Computed values

Calculations on LuTeH [P-6m2] with r2SCAN+D4 yield a mean atomic volume of 18.1 Å³/atom.

With HSE06, we obtain for MnZn4 [Im-3m, No. 229] (remark: not the ground state) a mean atomic volume of 20.7 Å³/atom.

With r²SCAN, we obtain for Hg2STe [P-4m2, No. 115] (under biaxial strain of +2% in the (001) plane) a mean atomic volume of 30.9 Å³/atom.

With r2SCAN+rVV10, we obtain for MnCo3 [Pm-3m, No. 221] a mean atomic volume of 11.6 Å³/atom.

Calculations on MgYScPt2 [I-4m2] (+0.5% biaxial strain in the (001) plane) with TM yield a mean atomic volume of 20.6 Å³/atom.

Calculations on AgAl4 [C2/m, No. 12] with PET-MAD-S 1.6 (machine-learned potential) yield a formation energy per atom of 0.00 eV/atom.

Calculations on Be2SnGeBi2As2 [C2, No. 5] with r²SCAN yield a min. optical phonon freq. at Γ (imag. as negative) of 58.37 cm-1.

With LDA, we obtain for Nb2AuC [R-3m, No. 166] (under biaxial strain of +1% in the (10-10) plane) a mean atomic volume of 14.6 Å³/atom.

With Stillinger-Weber (force field), we obtain for wurtzite GaN [P63mc] (+2.25% shear strain between [1-100] and [11-20]) a strain-induced change in total energy of 1.936 meV atom⁻¹ and a τ of 2.418 GPa.

With PBE0, we obtain for CsYRuH6 [F-43m, No. 216] a mean atomic volume of 12.7 Å³/atom.

Calculations on Zr3Ti3C4 [C2, No. 5] with r2SCAN+D3(BJ)-ATM yield a mean atomic volume of 13.7 Å³/atom.

With LDA, we obtain for CaFeO2 [C2/m, No. 12] a magnetic moment of 0.73 Bohr magnetons per atom.

Calculations on MgLu2TiO6 [R-3, No. 148] with PBEsol yield an orientationally averaged effective hole mass (harmonic average) of 0.966 m_e, a modulus of rigidity (Hill average) of 76.30 GPa, an aggregate Young's modulus Y (VRH) of 189.8 GPa, an elastic stiffness coefficient c11 of 283.6 GPa and an elastic stiffness coefficient c12 of 118.1 GPa.

With LDA, we obtain for Pt3Si [Pm-3m] a min. optical phonon freq. at Γ (imag. as negative) of -89.23 cm-1.

Calculations on KRbSrZn2Se4 [Cm, No. 8] with SevenNet-l3i5+D3(BJ) (machine-learned potential) (remark: without LO-TO splitting) yield a highest-frequency Γ mode without LO–TO splitting of 230 cm-1.

With r²SCAN, we obtain for Hf3TiCN3 [Pmm2] a mean atomic volume of 11.3 Å³/atom.

Calculations on Ba3Ti2Se6 [I4/mmm, No. 139] with r²SCAN (remark: doubtful) yield a magnetic moment of 0.16 Bohr magnetons per atom.

With PBEsol, we obtain for Ni3Ag2AuIn6 [R-3] a mean atomic volume of 19.4 Å³/atom.

Calculations on Ta2NbRu6Pt3 [C2/m, No. 12] with r²SCAN yield a density of states within about 0.4 eV of the Fermi energy of 0.681 states/eV per atom, an ω_max(Γ) of the simulation cell of 235.7 cm-1 and an energy of mixing ΔE_mix (reference states: NbRu2Pt and TaRu2Pt, both in space group P4/mmm) of -0.081 meV atom⁻¹.

With MS0, we obtain for VWIrPt [Pmmm, No. 47] a formation energy per atom of -0.52 eV/atom.

With LDA (VWN), we obtain for InVO4 [Pnc2] a calculated smallest valence-to-conduction band gap at the same k-point of 2.296 eV.

Calculations on Sr3V2O8 [R-3m, No. 166] (under biaxial strain of +1.5% in the (10-10) plane) with r2SCAN+SOC yield a calculated energy gap of 4.04 eV. Experiment gives unstrained Sr3V2O8 (R-3m) an optical gap of 3.75 eV (powder, diffuse reflectance edge).

Calculations on BaAg2Al [R-3m, No. 166] with LDA yield a min. optical phonon freq. at Γ (imag. as negative) of 65.85 cm-1.

With r²SCAN, we obtain for K2Se [Fdd2] a mass density of 2.429 g/cm^3, an average distance from each atom to its closest neighbor of 3.217 Å, a unit-cell parameter a of 9.691 Å, a lattice constant b of 17.69 Å, a lattice parameter c of 5.012 Å and a mean bond length between the K site and its 8 nearest neighbours of 3.456 Å. Measurements on K2Se (cubic, Fm-3m) find a density of 2.29 g/cm³ (298 K).